Compound & Space group & Functional & Result & observed \\
\hline
chalcopyrite ZnSiAs2 & I-42d & r2SCAN, averaged at 300 K & mean hole mass 0.35 mₑ & - \\
CaRu2P2 & I4/mmm & phonons alone in PBEsol, at 300 K & mean free path of electrons at 300 K 11.7 nm & - \\
KNaAl2H8 & R-3m & DFT-HSE06 & calculated least direct gap 6.29 eV & - \\
Fe3N & C2221 & DFT-r2SCAN & volume 10.5 Å³ per atom & Fe3N (P6322): volume = 10.58 Å³/atom (diffraction) \\
SrMgSi & Pnma & DFT-r2SCAN & density 3.07 g/cm³; energy above competing phases 13 meV/atom; cohesive energy 3.19 eV/atom & - \\
C54 TiGe2 & - & anisotropic Eliashberg theory in r2SCAN & superconducting temperature by anisotropic Eliashberg theory in r2SCAN 0.0 K & - \\
BiF3 & Fm-3m & G0W0 with spin-orbit coupling & calculated band gap 5.61 eV & - \\
PtGaAl & F-43m & DFT-r2SCAN & magnetic moment 0.00 μB per atom & - \\
PO2 & Cc & DFT-HSE06 & magnetic moment 0.00 μB per atom & - \\
K2AuBi & Cmcm & r2SCAN+rVV10 & static dielectric constant 14.3 & - \\
AgCu2PSe3S & Pmn21 & DFT-r2SCAN & formation energy -0.23 eV per atom & - \\
HfI & P4/nmm & rev-vdW-DF2 & magnetic moment 0.00 μB per atom & - \\